First-principles data

Within LDA, NaFeF3 (Cmcm) (+2% axial strain in the [010] direction) is found to have a DOS within ~0.2 eV of EF of 0.706 states/eV per atom, a near-EF spin polarization of -100 %, a max. atomic spin moment ms of 3.595 Bohr magnetons, a strain energy Es of 0.622 meV per atom and an axial stress under uniaxial loading (tensile positive) of 1.388 GPa. In the lab, NaFeF3 (Pnma) shows an ordered moment of 4.25 μB (for Fe, at 2 K, by neutron diffraction, on a powder). AuAg (R-3m) was studied in HSE06, where its DOS within ~0.2 eV of EF equals 0.228 states/eV per atom and its mean Fermi velocity ⟨vF⟩ equals 15.94 10⁵ m/s. Within r²SCAN, BaLu2O4 (Fd-3m) is found to have a calculated lowest direct bandgap of 3.718 eV. Within r²SCAN, SrPbZn2Cl8 (I-4) is found to have a ΔEf of -1.74 eV atom⁻¹. La2Pd3CuIn4 (P-4m2) (same cell size and shape as La2Pd3CuAl4) was studied in GGA-PBEsol, where its calculated E_gap equals 0.00 eV. Pb3STe2 (Immm) ((010) plane strained biaxially by +3%) was studied in GGA-PBEsol, where its reciprocal of the direction-averaged inverse hole effective mass equals 0.128 m0, its strain energy Es equals 21.00 meV per atom and its average in-plane normal stress (+ tensile, − compressive) equals 3.368 GPa. Within HISS, Cs2NiCl5 (P4/mmm) is found to have a mean atomic volume of 32.6 Å³ per atom. Within GGA-PBEsol, GeTi3O8 (P2/m) is found to have a mean distance between the titanium site and the 6 closest atoms of 1.953 Å. ZrNbCr2Ge2 (P4mm) was studied in v2-sregTM, where its total magnetic moment per atom equals 0.15 μB per atom. Mg4Nb2Se9 (P63/m) was studied in GGA-PBEsol, where its mean atomic volume equals 23.3 Å³ per atom. PbSe (I4/mmm) was studied in r2SCAN+rVV10, where its reflectance at 589 nm equals 45.49 %, its refractive index at 589 nm equals 4.886, its optical extinction coefficient at a wavelength of 589 nm equals 1.098, its refractive index at 193 nm equals 1.026 and its optical extinction coefficient at a wavelength of 193 nm equals 1.176. When PbSe (Fm-3m) is measured, the refractive index is 4.59 (at 3000 nm, 298 K, reflection coefficient). Within r²SCAN, V3Cr2 (R-3m) is found to have a mean atomic volume of 12.4 Å³ per atom. Within r²SCAN, HfMnGaC (P-6m2) (ferromagnetic order) is found to have a DOS within ~0.2 eV of EF of 0.446 states/eV per atom, a near-EF spin polarization of 11.06 % and a max. atomic spin moment ms of 2.597 Bohr magnetons. Sn3Si6C (Imm2) ((001) plane strained biaxially by -0.5%) was studied in r²SCAN, where its longest Sn bond length in the first coordination shell equals 2.562 Å and its lattice strain Δd/d0 of the (001) planes equals 0.417 %. Within HSE06, stannite Cu2ZnSnS4 (+1.5% axial strain in the [110] direction) is found to have a mean atomic volume of 20.2 Å³ per atom. Measurements on unstrained Cu2ZnSnS4 (I-4) find a volume of 20.02 Å³/atom (293 K, diffraction). C6H3Cl3 (C2/c) (2 GPa) was studied in HSEsol, where its calculated E_gap equals 4.35 eV. AgC2N3 (Pnma) ((001) plane strained biaxially by +1.5%) was studied in SevenNet-l3i5 (machine-learned potential) (remark: doubtful: it relaxed to a cell whose proportions differ from the given one's by over 8%), where its mean atomic volume equals 18.4 Å³ per atom. In experiments on unstrained AgC2N3 (Pnma), the volume is 14.53 Å³/atom (diffraction). ZrPdPtTl (F-43m) was studied in PBEsol+DMFT, where its maximum dynamically screened moment of a d shell in the paramagnetic state equals 0.018 Bohr magnetons, its instantaneous d-shell moment (maximum over sites) equals 0.727 Bohr magnetons and its effective mass enhancement equals 1.008. Hg2CdTe3 (I4/mmm) was studied in r²SCAN, where its DOS within ~0.2 eV of EF equals 0.482 states/eV per atom. Y2TeO6 (I-42m) was studied in LDA (remark: doubtful: it includes the strain energy of another functional's geometry), where its ΔEf equals -2.68 eV atom⁻¹. Ti5Co2 (C2/c) (+2% axial strain in the [010] direction) was studied in PET-OMat-S (machine-learned potential), where its mean atomic volume equals 15.3 Å³ per atom. Within PET-OMat-S (machine-learned potential), LuHfTi2N4 (P2/m) is found to have a bulk modulus B of 233 GPa. Within HSE06, AlB2-type TaB2 (P6/mmm) (-0.5% uniaxial strain along [0001]) is found to have a calculated E_gap of 0.00 eV. In the lab, unstrained TaB2 (P6/mmm) shows a band gap of 0 eV (metallic, no gap). Ba2GaSbO6 (Fm-3m) was studied in PET-MAD-S 1.6 (machine-learned potential), where its G_VRH equals 94.30 GPa, its VRH Young's modulus equals 235.2 GPa, its elastic modulus C11 equals 241.8 GPa, its elastic modulus C12 equals 111.2 GPa, its elastic modulus C44 equals 120.6 GPa and its isotropic Poisson ratio (VRH) equals 0.247.